DFT results

According to revTPSS, MnTa2W (space group P4/mmm, tetragonal) (remark: doubtful: it includes the strain energy of another functional's geometry) has a formation energy of -0.14 eV/atom. According to MACE-MPA-0 (machine-learned potential), CuO (cupric oxide) (space group P42/mmc, tetragonal) has a bulk modulus of 132 GPa. According to N12-SX, Sr2MnZnO2SeS (space group P3m1) (1 + 1 superlattice) has a calculated band gap of 2.45 eV. At the LDA level, 3R-tungsten disulfide shows a volume of 16.8 Å³/atom. As measured, it has a volume of 17.74 Å³/atom (diffraction). According to r²SCAN, AgAuK2P2Rb2 (space group C2, monoclinic) (SL with (m, n) = (1, 1)) (remark: doubtful: two programs disagree under PBEsol) has a hole mass (harmonic mean over directions) of 2.149 m_e. At the HSE06+D3(BJ) level, AuO (space group C2/m, monoclinic) shows a calculated band gap of 0.73 eV. According to HSE, CsAgCdSe2 (space group I-4m2) has a calculated band gap of 1.72 eV. According to GGA-PBEsol, AlMgY4Zn2 (space group P4/mmm, tetragonal) (SL with (m, n) = (2, 2)) has a formation energy of -0.32 eV/atom.